a (100)-oriented tetragonal Cs2HgSnTe4 surface in I-42m (t_film = 13.5 Å) was studied in DFT-PBEsol, where its ionization potential equals 5.05 eV.
Within rVV10, monoclinic ReOF2 in C2/m is found to have a density of states within about 0.2 eV of the Fermi level of 0.253 states/eV per atom.
Within LAK, substitutional tellurium on the niobium site (TeNb) in monoclinic wolframite ScNbO4 (1-in-4 replacement) is found to have a net spin moment of the cell of 1 μB and a largest spin moment on one atom of 0.196 μB.
tetragonal USiSe in I4/mmm was studied in DFT-HSE06, where its largest spin moment on one atom equals 1.965 μB.
Substitutional bismuth on the titanium site (BiTi) in L12 TiAl3 in Pm-3m (1-in-8 replacement) was studied in DFT-r2SCAN, where its density of states within about 0.4 eV of the Fermi level equals 0.533 states/eV per atom.
Within PBEsol+SOC, a (001)-oriented tetragonal Mg4VO5 surface in I4/m (t_film = 4.2 Å) (remark: not the ground state) is found to have a net magnetic moment of 0.30 μB per atom.
monoclinic Ru2Ir3Co2 in C2/m was studied in DFT-PBEsol, where its density of states within about 0.2 eV of the Fermi level equals 1.183 states/eV per atom, its spin polarisation near the Fermi level equals -0.22 %, its shear modulus (Hill average) equals 197.0 GPa, its Young's modulus (Hill average) equals 487.6 GPa, its largest spin moment on one atom equals 1.053 μB and its Poisson's ratio (Hill average) equals 0.238.
orthorhombic HfAu5 in Cmmm was studied in MS-PBEl, where its density of states within about 0.2 eV of the Fermi level equals 0.430 states/eV per atom.
Substitutional rhodium on the silver site (RhAg) in tetragonal Ti2Ag in I4/mmm (1-in-9 replacement) was studied in DFT-r2SCAN, where its lattice constant a equals 2.948 Å, its lattice constant c equals 11.68 Å, its mean distance from the doped site to its 12 nearest neighbours equals 2.900 Å and its change in volume per atom equals -0.960 %.
a (100)-oriented tetragonal RuCoNiAl surface in I-4m2 (t_film = 7.2 Å) was studied in DFT-r2SCAN (remark: doubtful: it includes the strain energy of another functional's geometry), where its surface energy equals 2.31 J/m².
Within PBEsol+DMFT, substitutional tin on the aluminum site (SnAl) (8-fold site) in hexagonal Sc3Co2Al4 in P-6 (1-in-12 replacement) is found to have a largest lasting moment of a d shell in the paramagnet of 0.172 μB and a largest instantaneous moment of a d shell of 1.442 μB.
Within r²SCAN+rVV10, Lu substituting for Mo in 2H-MoTe2 in P63/mmc (1 in 8) is found to have a substitution energy of -0.33 eV.
a (100)-oriented tetragonal V7Ru surface in I4/mmm (t_film = 4.2 Å) was studied in DFT-HSE06 (remark: doubtful: it includes the strain energy of another functional's geometry), where its surface energy equals 2.99 J/m².
A neutral H interstitial in Ca6S5 in C2/m (33-atom cell, S-rich) was studied in DFT-PBEsol, where its formation energy equals -0.78 eV.
Within mBEEF, Ga substituting for Ge in Ba4GeP in Fddd (1 in 4) is found to have a density of states within about 0.4 eV of the Fermi level of 0.559 states/eV per atom.
ZrNiCuAl in P-6m2 was studied in DFT-PBEsol, where its lowest optical phonon at the zone centre (negative if imaginary) equals 123.4 cm⁻¹.
a (110)-oriented monoclinic Pd7Al3 surface in C2/m (t_film = 7.7 Å) was studied in MACE-MPA-0 (machine-learned potential), where its surface energy equals 1.61 J/m².
rhombohedral Ta2VN3 in R32 was studied in PET-MAD-S 1.6 (machine-learned potential), where its shear modulus (Hill average) equals 215.7 GPa, its Young's modulus (Hill average) equals 533.8 GPa, its highest zone-centre vibration of the computed cell equals 618.4 cm⁻¹, its energy of mixing from TaN and VN in the P-6m2 structure equals -9.452 meV/atom, its Poisson's ratio (Hill average) equals 0.237 and its longitudinal speed of sound in a polycrystal equals 7.110 km/s.
Within SCAN+rVV10, trigonal CsK2At3 in P-3m1 (remark: doubtful: it includes the strain energy of another functional's geometry) is found to have a formation energy of -1.66 eV per atom.
Substitutional oxygen on the nitrogen site (ON) (site 2 of 8) in trigonal ordered In0.375Ga0.125Al0.5N in P3m1 (1-in-32 replacement) was studied in DFT-PBEsol, where its theoretical widest gap near the Fermi level equals 0.403 eV and its theoretical gap between filled and empty levels equals 0.000 eV.
β-SrCN2 in R-3m was studied in CHGNet 0.3.0 (machine-learned potential), where its volume equals 17.6 Å³ per atom. Experimentally, it has a volume of 17.12 Å³/atom (293 K, diffraction).
Within r²SCAN+D3(BJ), substitutional platinum on the iridium site (PtIr) in tetragonal Rb3IrO4 in I4/mmm (1-in-4 replacement) is found to have a theoretical widest gap near the Fermi level of 0.530 eV and a theoretical gap between filled and empty levels of 0.530 eV.
Substitutional silver on the platinum site (AgPt) (next to 4 Mg and 8 Pt) in orthorhombic MgPt3 in Cmmm (2.78% Ag substitution) was studied in DFT-r2SCAN, where its density of states within about 0.4 eV of the Fermi level equals 0.608 states/eV per atom.
The (100) surface of MnGa3 in P42/mnm (15.4 Å film) was studied in DFT-PBEsol, where its net magnetic moment equals 0.22 μB per atom.